DFT results

compound	space group	experiment	method	volume [A^3/atom]
FeGa3	P42/mnm	volume 16.12 Å³/atom (diffraction)	DFT-PBE	16.2
PtNiGeSi	P21/m	-	DFT-PBEsol	14.1
F4InLi	Pbcn, #60	volume 11.54 Å³/atom (diffraction)	SevenNet-0+D3(BJ) (machine-learned potential)	12.0
orthorhombic Ag3Sn	-	volume 18.49 Å³/atom (diffraction)	MACE-MPA-0 (machine-learned potential)	19.5
In4TeSeS2	Pm	-	r2SCAN+D3(BJ)	29.9
Ga3InP4	Cm, #8	-	DFT-PBE	22.2
chalcopyrite CdGeP2	I-42d	volume 22.15 Å³/atom (diffraction)	DFT-PBEsol	22.1
BiPd	P63/mmc, #194	volume 22.04 Å³/atom (diffraction)	PET-MAD-S 1.6 (machine-learned potential)	22.6
GeSi2Sn	P21/m, #11	-	PET-MAD-S 1.6 (machine-learned potential)	24.3
Al2AsP	P-4m2, #115	-	PET-MAD-S 1.6+D3(BJ) (machine-learned potential)	21.4
A15 AlNb3	-	-	DFT-r2SCAN	17.4
BN	Fmm2	BN (F-43m): volume 5.91 Å³/atom (diffraction)	DFT (LDA)	8.8
Nb3V3Ga2	R32	-	DFT-PBE	15.6
As4In5P	R3m, #160	-	DFT-r2SCAN	27.9
GeSeSnTe	P1, #1	-	PET-OMat-S (machine-learned potential)	29.3
Al4GaInN12Sc6	P-1, #2	-	DFT-PBEsol	10.2
Al4As3P	Pm, #6	-	MACE-MPA-0 (machine-learned potential)	22.8
MgZn3Si4N8	P1	-	PET-MAD-S 1.6 (machine-learned potential)	10.4
GaAl3N4	Cm	-	DFT-PBE	10.9
BaNb2O6Sr	P4/mmm, #123	-	SevenNet-0 (machine-learned potential)	14.0
Al2Cu	P-3m1, #164	Al2Cu (I4/mcm): volume 14.96 Å³/atom (diffraction)	DFT-r2SCAN	14.2
CoFeNi	P3m1, #156	-	MACE-MPA-0 (machine-learned potential)	11.3
InGa5P3As3	Cm	-	DFT-PBEsol	22.2
O6Sr2TiZr	Fm-3m, #225	-	SevenNet-l3i5+D3(BJ) (machine-learned potential)	13.2
CdS2Zn	Cm, #8	-	DFT-r2SCAN	22.3
Hf3O8Ti	Immm, #71	-	CHGNet 0.3.0 (machine-learned potential)	12.2
BrIIn2	Amm2, #38	-	DFT (LDA)	31.4
zinc-blende GeSi	F-43m, #216	-	DFT-PBEsol	21.4
HfSi8Ti2Zr	Cm, #8	-	SevenNet-l3i5 (machine-learned potential)	15.4
In2P6Sc3Y	C2/m, #12	-	DFT-PBEsol	19.8
GeHfO8SiZr	Pmmm, #47	-	PW91	11.1
zinc-blende InSb	-	volume 33.85 Å³/atom (diffraction)	DFT-r2SCAN	35.2